Calculated properties

According to r2SCAN+rVV10, CdMg₂SeS₂ in Cmc2₁ (calculated at 300 K) has a median phonon MFP for thermal transport of 130 nm, a κ-weighted median phonon speed of 2.1 km/s and a τ_median of heat-conducting phonons of 61 ps.

At the r2SCAN + SOC level, holes in ZrSe₂ (zirconium diselenide) in P6₃mc (remark: The undoped crystal's own electrons and holes change the coefficient by 10 μV/K or more up to 10¹⁸ per cm³ at 600 K and up to 10¹⁹ at 900 K, and the second set's often at heavier doping and lower temperature too. Those values hang on the gap, and on giving electrons and holes the same relaxation time. r2SCAN usually makes a gap too narrow. HSE06 gives these bands a gap of 0.92 eV) shows a 300 K Seebeck coefficient when doped to 1e+18 carriers per cubic centimeter of 468 μV/K, a 300 K Seebeck coefficient when doped to 1e+19 carriers per cubic centimeter of 278 μV/K, a 300 K Seebeck coefficient when doped to 1e+20 carriers per cubic centimeter of 124 μV/K and a 300 K Seebeck coefficient when doped to 1e+21 carriers per cubic centimeter of 30 μV/K.

According to r2SCAN+U+rVV10, rubidium iron iodide (Rb₂FeI₄) in P2₁ has a Ps of 2.6 μC cm⁻² and an upper-bound estimate of the polarization reversal barrier Eb of 0.7 meV per atom.

At the HSE06 hybrid DFT level, ScSr₂AsO₆ in Fm3̄m shows a clamped-ion dielectric permittivity ε(∞) of 3.83, a n of 1.96, a birefringence magnitude of 0.000, a reflectance in the transparent region below the gap of 0.105 and an optical polarizability of 13.8 Å³ per formula unit.

At the r2SCAN meta-GGA level, SrLaRhO4 in I4mm (remark: has imaginary modes) shows a largest imaginary phonon frequency of -162 cm^-1.

At the r2SCAN+rVV10 level, CuIn2AsTe2 in I-4m2 shows a pressure coefficient of the highest-frequency mode of 5.7 cm-1/GPa, a −∂ln ν/∂ln V for the topmost phonon mode of 1.46, a minimum mode Grüneisen parameter for frequencies at or above 50 cm-1 of -1.0 and an incompressibility of 55 GPa.

At the r2SCAN meta-GGA level, strontium platinum phosphide (SrPt₄P₆) in C2/c (remark: without LO-TO splitting) shows an ω_max(Γ) of 490 cm^-1.

According to r2SCAN meta-GGA, Sr4Nb2O9 in P63/m has an electron polaron coupling constant α of 6.29 and an effective longitudinal optical phonon frequency of 49 meV.

At the r2SCAN meta-GGA level, AgAuSe4 in P2/c (at 300 K) shows a median group velocity vg of the heat carriers in the direction of maximum thermal conductivity of 1.3 km/s and a median phonon scattering time for heat-carrying modes in the direction of best heat conduction of 22 ps.

At the r2SCAN meta-GGA level, orthorhombic NbSrO₃ (calculated at 300 K) (remark: metallic, and in good metals electrons carry most of the heat; the lattice part leaves out scattering by electrons, so may be too high) shows a Wiedemann–Franz electronic thermal conductivity at 300 K of 67 W/(m K), a lattice thermal conductivity of 4.7 W/(m K), a lattice contribution to thermal conductivity in the isotopically pure limit of 4.7 W/(m K), a κL at 100 nm grain size of 4.0 W/(m K), a lattice heat diffusivity of 1.8 mm²/s, a CV per unit volume of 2.56 MJ/(m³ K) and an anharmonic phonon line width in % of frequency (heat-capacity-weighted average) of 2.3.

According to r2SCAN+rVV10 and r2SCAN, NbOI₃ (niobium oxytriiodide) in C2 has an effective longitudinal optical phonon frequency of 46 meV.

At the r2SCAN meta-GGA level, palmierite-type strontium phosphate (remark: without LO-TO splitting) shows an ω_max(Γ) of 1070 cm^-1. As measured, Sr3(PO4)2 (R-3m) has a highest zone-centre phonon of 1071 cm⁻¹ (powder, Raman).

According to r2SCAN + SOC, conduction electrons in Zn₂SiO₅ in Imm2 has a 600 K Seebeck coefficient when doped to 1e+18 carriers per cubic centimeter of -501 μV/K, a 600 K Seebeck coefficient when doped to 1e+19 carriers per cubic centimeter of -305 μV/K and a 600 K Seebeck coefficient when doped to 1e+20 carriers per cubic centimeter of -130 μV/K.

At the r2SCAN meta-GGA level, strontium gadolinium oxide (Sr₃Gd₄O₉) in R3 (calculated at 300 K) shows a cubic anharmonic force as a percentage of the harmonic force at classical thermal displacements of 15, a four-phonon percentage of the total scattering rate of heat-carrying phonons of 11 and a percentage contribution of tunneling to thermal conductivity of 25.

At the r2SCAN + SOC level, holes in silver bismuth fluoride (AgBi₄F₁₃) in I4̄ (remark: The holes are so heavy that they may hop rather than move in bands, which the calculation assumes) shows a 300 K Seebeck coefficient when doped to 1e+18 carriers per cubic centimeter of 792 μV/K, a 300 K Seebeck coefficient when doped to 1e+19 carriers per cubic centimeter of 593 μV/K, a 300 K Seebeck coefficient when doped to 1e+20 carriers per cubic centimeter of 394 μV/K and a 300 K Seebeck coefficient when doped to 1e+21 carriers per cubic centimeter of 189 μV/K.

According to r2SCAN + SOC, CdS (cadmium sulfide) in R3m has an undoped Seebeck coefficient at 900 K of -655 μV/K.